Experimentally, unstrained Sn2S3 (Pnma) has a volume of 23.34 Å³/atom (diffraction). According to rVV10, ottemannite Sn₂S₃ (biaxially strained by -1% in the (001) plane) has a V/N of 24.3 Å3/atom.
Experimentally, C5H3ClN2O2 (P1) at ambient pressure has a volume of 11.50 Å³/atom (100 K, diffraction). At the HSE06+D3(BJ) level, C₅H₃ClN₂O₂ (space group P1) (at a pressure of 6 GPa) shows a V/N of 9.2 Å3/atom.
According to rSCAN, TiSn3C4 (space group P3m1) has a harmonic mean of the directional hole effective masses of 0.438 m0.
At the HISS level, CuLaO (space group P4/nmm) (at the lattice parameters of LaAuO) shows a density of states within about 0.2 eV of the Fermi energy of 0.178 states/eV per atom.
According to PET-OMat-S (machine-learned potential), ordered Hf₁.₅Ti₀.₅Ge (space group Fmm2) has an incompressibility of 131 GPa.
In experiments on NH4Br (phase II, disordered cubic (CsCl type), P-43m), the highest zone-centre phonon is 3135 cm⁻¹ (single crystal, 300 K, F2 N-H stretch (nu3), highest Raman-active fundamental, Raman scattering). At the DFT (r2SCAN) level, NH₄Br (space group Imm2) (remark: doubtful: two programs disagree under PBEsol; without LO-TO splitting) shows a highest optical phonon frequency at Γ of 3444 cm^-1.
At the vdW-DF2 level, TiHf₂Se₆ (space group R3̄) shows a V/N of 27.1 Å3/atom.
According to DFT (r2SCAN), NiVSi (space group C2/m) (at the lattice parameters of TaNiSi) has a density of states within about 0.2 eV of the Fermi energy of 0.791 states/eV per atom, a polarization-averaged intraband plasma energy of 2.912 eV and a direction-averaged ρλ of 14.90 10⁻¹⁶ Ω m².